Simulation summary

[PBE+D3(BJ)] PdTa2S2Se4 (space group Cm), sheet, 1 layer: cleavage energy = 0.53 J/m²
[HSE06@PBE] monoclinic ZrO2 (space group P21/c), (010) surface, 7.8 Å film: calculated band gap = 3.53 eV [experimental value: bulk ZrO2 (P21/c): band gap 5.3 eV]
[LDA] trigonal W2S3Se (space group No. 156), neutral Vac_Se, 24-atom host supercell, chemical potentials taken from the elemental phases (remark: doubtful: it includes the strain energy of another functional's geometry): formation energy = 2.90 eV
[GGA-PBE] cubic InBi (space group No. 216): volume = 40.3 Å³ per atom [experimental value: InBi (P4/nmm): volume 29.88 Å³/atom (diffraction)]
[PET-OMat-S (machine-learned potential)] tetragonal NaYAgIn (space group No. 99): elastic constant C44 = 22.47 GPa, Poisson's ratio (Hill average) = 0.247, longitudinal speed of sound in a polycrystal = 2.522 km/s, transverse speed of sound in a polycrystal = 1.461 km/s, elastic Debye temperature = 164.1 K
[revPBE+D3(BJ)] trigonal Al6As5Sb (space group No. 156), neutral Vac_As (site 2 of 5), 36-atom host supercell, chemical potentials taken from the elemental phases (remark: doubtful: it includes the strain energy of another functional's geometry): formation energy = 4.15 eV
[MACE-MPA-0 (machine-learned potential)] tetragonal Be2GeSiAs4 (space group No. 82), neutral Si_Be (site 2 of 2), 40-atom host supercell, chemical potentials taken from the elemental phases: formation energy = 0.89 eV
[GGA-PBEsol] cubic LuCuAuIn (space group No. 216): volume = 18.4 Å³ per atom
[GGA-PBEsol] Ti2VC2N (space group I4mm), (110) surface, 6.3 Å film: calculated band gap = 0.00 eV
[PET-OMat-S (machine-learned potential)] rhombohedral Ti2CN (space group No. 166), (10-10) slab, 3.5 Å thick film: surface energy = 2.64 J/m²
[GGA-PBEsol] Cu2Sb-type MnAlGe (space group No. 129), neutral Vac_Al, supercell size: 24 atoms: mean outward shift of the defect site's first shell of neighbours = -0.050 Å, largest shift of a host atom = 0.127 Å
[GGA-PBE] orthorhombic SiGeO4 (space group No. 65), (010) slab, 9.3 Å thick film: electron affinity = 5.72 eV
[PET-OMat-S (machine-learned potential)] orthorhombic Sr2Fe4P3Br3 (space group No. 38): bulk modulus = 37 GPa
[GGA-PBE] hexagonal TaPbSe2 (space group No. 187), (11-20) slab, 7.0 Å thick film: work function = 4.30 eV
[revPBE+D3(BJ)] PbBi4Te7 (space group P-3m1), neutral Pb interstitial, 36-atom cell, from the pure elements (remark: doubtful: it includes the strain energy of another functional's geometry): formation energy = 1.11 eV
[r²SCAN] cubic LaB6 (space group No. 221), Zr_La, 1-in-8 replacement: substitution energy = 3.53 eV
[GGA-PBE] tetragonal AlIn3 (space group No. 139): density = 6.162 g/cm³, mean distance to the nearest neighbour = 3.248 Å, lattice constant a = 4.756 Å, lattice constant c = 8.849 Å, mean distance from In to its 12 nearest neighbours = 3.286 Å, mean distance from Al to its 12 nearest neighbours = 3.286 Å
[GGA-PBEsol] orthorhombic PtNiSi2 (space group No. 31), (100) slab, 6.9 Å thick film: density of states within about 0.4 eV of the Fermi level = 0.421 states/eV per atom
[LDA] rhombohedral MgSnSTe (space group No. 160): formation energy = -0.73 eV per atom
[GGA-PBEsol] InGaSb2 (space group P3m1), (11-20) surface, 11.1 Å film: calculated smallest direct gap = 0.828 eV [experimental value: bulk Ga0.5In0.5Sb (alloy, F-43m): band gap 0.34 eV]
[optB88-vdW] α-SnSe (space group No. 62), nanosheet, 4-layer stack: electron affinity = 3.88 eV [experimental value: SnSe (orthorhombic (GeS-type, Pnma)): electron affinity 4.03 eV ((100) face, photoemission plus optical absorption)]
[HSE06@PBE] monoclinic CdZn4Te3Se2 (space group No. 8): calculated band gap = 1.01 eV
[RPBE] W2MoSi6, (100) surface slab, t_film ≈ 12 Å, surface ∥ parent {112}_tet, Al replacing the outermost Si: density of states within about 0.2 eV of the Fermi level = 0.548 states/eV per atom
[PET-MAD-S 1.6 (machine-learned potential)] PtSTe (space group P3m1) (remark: doubtful: it includes the strain energy of another functional's geometry): formation energy = -0.37 eV per atom
[HSEsol] monoclinic LiScBiNbO6 (space group No. 6): calculated band gap = 4.30 eV
[r²SCAN+rVV10] trigonal MgZnTe2 (space group No. 156), (11-20) slab, 8.9 Å thick film: electron affinity = 3.20 eV
[r²SCAN+D3(BJ)] YSc3AlN5 (space group R3m), C substituting for N (site 1 of 5), 1 in 15 (remark: doubtful: the moment doesn't fit the electron count, so bands are partly filled on this k-mesh): net spin moment of the cell = 0.818 μB, largest spin moment on one atom = 0.362 μB
[PET-MAD-S 1.6 (machine-learned potential)] triclinic AlIn5P2As3Sb (space group No. 1): volume = 27.5 Å³ per atom
[GGA-PBEsol] monoclinic Hf2GeSi3 (space group No. 5), (100) slab, 6.6 Å thick film: work function = 4.14 eV
[PBE0@PBE] monoclinic GeSi5N8 (space group No. 6): calculated widest gap near the Fermi level = 6.168 eV, calculated gap between filled and empty levels = 6.168 eV
[SCAN] monoclinic Al8C3Ge3 (space group No. 8) (remark: doubtful: it includes the strain energy of another functional's geometry): formation energy = 0.07 eV per atom
[GGA-PBEsol] rhombohedral Sc2O3 (space group No. 148), (11-20) slab, 10.7 Å thick film: calculated band gap = 3.73 eV [experimental value: bulk Sc2O3 (bixbyite, Ia-3): band gap 6.3 eV]